Cs2MgBr2Cl2 (I4/mmm) by PET-MAD-S 1.6 (machine-learned potential) → volume 33.6 Å³/atom
Ti₅Ni₃ (P4/mmm), (001) biaxial strain, ε = +1.2% by SevenNet-0 (machine-learned potential) → volume 14.2 Å³/atom
MgCu₂GeTe₄ (Pmm2) by PET-OMat-S (machine-learned potential) → volume 29.2 Å³/atom
Ag2SnSe2Te (Cmc21), at 0.5 GPa by PBEsol → volume 28.4 Å³/atom
Cs₂RhCl₄IBr (I4mm) by MACE-MPA-0 (machine-learned potential) (remark: doubtful: it relaxed to a cell whose proportions differ from the given one's by over 8%) → volume 36.0 Å³/atom
Fe₂AlB₂ (Cmmm) by PBEsol → volume 8.9 Å³/atom; vs experiment: volume = 9.28 Å³/atom (diffraction)
Zr₄Ti₄Ag₃Au (I4mm) by SOGGA → volume 18.3 Å³/atom
Hf₃ZrO₈ (P-4m2), (001) biaxial strain, ε = -1% by r²SCAN → volume 10.9 Å³/atom
MgLaNi₂P₂ (P-3m1) by PBEsol+U → volume 15.6 Å³/atom
V₉MoW (Cm), P = 1.5 GPa by PBEsol → volume 13.3 Å³/atom
Ti2Co3Ni2Al3 (P4mm), +4.5% uniaxial strain along [100] by PBEsol → volume 12.1 Å³/atom
ScNiGa (P-62m), uniaxial strain ∥ [1-100]: +3% by PET-OMat-S (machine-learned potential) → volume 15.8 Å³/atom
rhombohedral graphite (carbon) (R-3m), P = 4 GPa by GFN1-xTB (tight binding) → volume 7.8 Å³/atom; vs experiment: C (R-3m) at ambient pressure: volume = 8.74 Å³/atom (diffraction)
neptunium antimonide (NpSb) (Fm-3m) by MACE-MPA-0 (machine-learned potential) → volume 30.2 Å³/atom; vs experiment: volume = 30.58 Å³/atom (diffraction)
LaYScGaC (Pmmm), (001) biaxial strain, ε = +0.8% by r²SCAN → volume 23.1 Å³/atom
Au₂HgSiSSe₃ (Cm) by HSE06 → volume 26.1 Å³/atom
La₁₂Pb₃Al (P4/mmm) by HSE06 → volume 32.6 Å³/atom
Fe₂Ni₇ (P-62m), (10-10) biaxial strain, ε = -1.2% by PBEsol → volume 10.5 Å³/atom
Lu2Si2O7 (C2/m), at 3 GPa by r²SCAN → volume 12.3 Å³/atom; vs experiment: Lu2Si2O7 (C2/m) at ambient pressure: volume = 12.51 Å³/atom (293 K, diffraction)
PdAuSb₂ (P-3m1), P = 4 GPa by mBEEF → volume 20.7 Å³/atom
C4H12Br4FeAs (F-43m) by SevenNet-l3i5+D3(BJ) (machine-learned potential) → volume 14.3 Å³/atom
NiIr5 (Cmmm), +1% biaxial strain in the (001) plane by PET-OMAD-S (machine-learned potential) → volume 13.7 Å³/atom
cubic perovskite cesium magnesium fluoride, initialized in Pm-3m symmetry by PET-MAD-S 1.6 (machine-learned potential) → volume 14.7 Å³/atom
alpha-lead dioxide, uniaxial strain ∥ [001]: +0.8% by PBEsol → volume 13.8 Å³/atom; vs experiment: unstrained PbO2 (Pbcn): volume = 13.49 Å³/atom (diffraction)